{"compound": "CaVMnP2", "space_group": "I-4m2, no. 119", "method": "rVV10", "remark": "doubtful: it relaxed to a cell whose proportions differ from the given one's by over 8%", "elastic tensor component C13 [GPa]": 51.85, "elastic tensor component C33 [GPa]": 77.03, "elastic tensor component C44 [GPa]": 21.62, "maximum spin magnetic moment on a single atom [μ_B]": 2.134, "MCA energy (positive for easy-axis anisotropy) [meV per atom]": 0.045, "E_MCA/V (easy axis positive) [MJ/m³]": 0.425}
{"compound": "Ca3HfMn2O9", "space_group": "P-3m1, no. 164", "method": "DFT-PBEsol", "remark": "doubtful", "harmonic mean of the directional hole effective masses [m₀]": 3.084}
{"compound": "δ-SnAu", "space_group": "P6_3/mmc, no. 194", "method": "DFT (r2SCAN)", "bulk modulus K [GPa]": 87}
{"compound": "Sr2TiPbO6", "space_group": "R-3, no. 148", "method": "hybrid DFT (HSE06)", "calculated direct band gap [eV]": 3.424, "harmonic mean of the directional hole effective masses [m₀]": 0.949}
{"compound": "BaSc2HfO6", "space_group": "P4/mmm", "system": "on the lattice of BaAl2HfO6", "method": "r2SCAN0", "calculated energy band gap [eV]": 3.82}
{"compound": "CoNiAs", "space_group": "F-43m, no. 216", "method": "WC", "E_form [eV per atom]": -0.19}
{"compound": "Sr2MnNbO6", "space_group": "Fm-3m, no. 225", "system": "initially in the Fm-3m phase", "method": "DFT (r2SCAN)", "reflectance R at λ = 589 nm [%]": 8.745, "n(589 nm)": 1.838, "imaginary refractive index (589 nm)": 0.045, "n(193 nm)": 1.382, "imaginary refractive index (193 nm)": 1.052}
{"compound": "Ba3HfZr2P6", "space_group": "C2/m", "method": "HISS", "volume [Å³/atom]": 24.7}
{"compound": "NpP", "space_group": "P-6m2, no. 187", "method": "DFT-PBEsol", "magnetic moment [μB per atom]": 1.94}
{"compound": "Ca3As2", "space_group": "P6_3/mmc, no. 194", "method": "DFT (LDA)", "remark": "doubtful: it includes the strain energy of another functional's geometry", "E_form [eV per atom]": -1.05}
{"compound": "Hg5ZnS2Te4", "space_group": "P3m1", "method": "DFT-PBEsol", "remark": "without LO-TO splitting", "highest phonon wavenumber at q = 0 (without LO–TO splitting) [cm^-1]": 293}
{"compound": "HgMnSeTe", "space_group": "P3m1, no. 156", "method": "PBEsol+SOC", "calculated energy band gap [eV]": 0.00}
{"compound": "LuAuSi", "space_group": "P-6m2, no. 187", "system": "under uniaxial strain of +2.25% in the [0001] direction", "method": "DFT-PBEsol", "volume [Å³/atom]": 18.9, "experimental value": "unstrained LuAuSi (P-6m2): volume 18.79 Å³/atom (diffraction)"}
{"compound": "hexagonal SrNiO3", "space_group": "P63/mmc", "system": "at 3 GPa", "method": "DFT (r2SCAN)", "onset energy of strong light absorption (abs. coeff. 10/μm) [eV]": 2.160, "reflectance R at λ = 589 nm [%]": 35.29, "n(589 nm)": 3.902, "imaginary refractive index (589 nm)": 0.296, "n(193 nm)": 1.539, "imaginary refractive index (193 nm)": 0.918}
{"compound": "Mg4Sn4Te3SSe4", "space_group": "P1", "method": "DFT (r2SCAN)", "volume [Å³/atom]": 26.4}
{"compound": "Nb2MoIrO8", "space_group": "Imm2, no. 44", "method": "DFT-PBEsol", "volume [Å³/atom]": 11.2}
{"compound": "SnC", "space_group": "R3m, no. 160", "method": "hybrid DFT (HSE06)", "volume [Å³/atom]": 15.9}
{"compound": "La2NiGaO6", "space_group": "C2/m", "system": "spins alternating (110) planes", "method": "GAM", "magnetic moment [μB per atom]": 0.00}
{"compound": "SrPbMgH6", "space_group": "P3m1, no. 156", "system": "+1.2% [0001]/[1-100] shear strain", "method": "TM", "onset energy of strong light absorption (abs. coeff. 10/μm) [eV]": 3.007, "reflectance R at λ = 589 nm [%]": 24.85, "n(589 nm)": 2.988, "imaginary refractive index (589 nm)": 0.000, "n(193 nm)": 1.535, "imaginary refractive index (193 nm)": 1.701}
{"compound": "CrCoPt6", "space_group": "P4mm, no. 99", "system": "(001)-plane biaxial strain: +1%", "method": "PET-OMat-S (machine-learned potential)", "strain energy [meV per atom]": 1.987, "mean biaxial stress (tension positive) [GPa]": 2.145}
{"compound": "SnO", "space_group": "Pca21", "method": "DFT (LDA)", "calculated energy band gap [eV]": 1.51, "experimental value": "SnO (P4/nmm): band gap 0.7 eV"}
{"compound": "TiNi4Al5", "space_group": "P4/mmm", "method": "DFT-PBEsol", "frequency of the lowest Γ-point optical mode (negative values denote imaginary frequencies) [cm^-1]": 94.63, "reflectance R at λ = 589 nm [%]": 49.80, "n(589 nm)": 2.383, "imaginary refractive index (589 nm)": 2.746, "n(193 nm)": 1.618, "imaginary refractive index (193 nm)": 2.300}
{"compound": "C4N4O4Ge", "space_group": "P2_1/c, no. 14", "system": "lattice fixed to that of C4N4O4Si", "method": "rVV10", "calculated energy band gap [eV]": 4.67}
{"compound": "Ti2Mn2Co2GaAl", "space_group": "P-4m2, no. 115", "method": "DFT (r2SCAN)", "remark": "doubtful", "bulk modulus K [GPa]": 125}
{"compound": "Mo2Ag2CuAl3", "space_group": "P4mm, no. 99", "method": "EAM (force field)", "Voigt–Reuss–Hill shear modulus [GPa]": 31.30, "Hill Young's modulus EH [GPa]": 84.67, "elastic tensor component C11 [GPa]": 121.9, "elastic tensor component C12 [GPa]": 87.71, "elastic tensor component C13 [GPa]": 82.32, "elastic tensor component C33 [GPa]": 114.9}
{"compound": "TaAg", "space_group": "P4/mmm, no. 123", "method": "DFT-PBEsol", "elastic tensor component C13 [GPa]": 159.0, "elastic tensor component C33 [GPa]": 215.5, "elastic tensor component C44 [GPa]": 98.73, "Poisson's ratio (Voigt–Reuss–Hill average)": 0.382, "longitudinal wave speed cL in a polycrystal [km s⁻¹]": 4.102, "isotropic aggregate VS [km s⁻¹]": 1.790}
{"compound": "vacancy-ordered double perovskite Cs2PtCl6", "method": "GLLB-SC", "harmonic mean of the directional hole effective masses [m₀]": 4.509}
{"compound": "Co3NiAl2", "space_group": "Cm", "system": "-1.6% biaxial strain in the (100) plane", "method": "DFT (r2SCAN)", "density of states N(E) averaged over approximately EF ± 0.2 eV [states/eV per atom]": 0.640, "spin polarization near the Fermi level [%]": -43.53, "maximum spin magnetic moment on a single atom [μ_B]": 1.630, "strain energy [meV per atom]": 1.756, "mean biaxial stress (tension positive) [GPa]": -1.598}
{"compound": "ZrWS4", "space_group": "P2/m", "method": "DFT-PBEsol", "remark": "doubtful: it includes the strain energy of another functional's geometry", "E_form [eV per atom]": -1.03}
{"compound": "TiNiZn5", "space_group": "P4/mmm", "system": "+0.8% biaxial strain in the (001) plane", "method": "SevenNet-l3i5 (machine-learned potential)", "strain energy [meV per atom]": 0.372, "mean biaxial stress (tension positive) [GPa]": 0.482}
{"compound": "NiCo2Ir2ZnGa2", "space_group": "P4mm, no. 99", "method": "MACE-MPA-0 (machine-learned potential)", "frequency of the lowest Γ-point optical mode (negative values denote imaginary frequencies) [cm^-1]": 51.12}
{"compound": "Sn2Te3", "space_group": "P1, no. 1", "system": "(001)-plane biaxial strain: -0.5%", "method": "hybrid DFT (HSE06)", "distance from Sn to its farthest first-shell neighbor [Å]": 3.729, "strain component in the direction normal to (001) [%]": 0.163}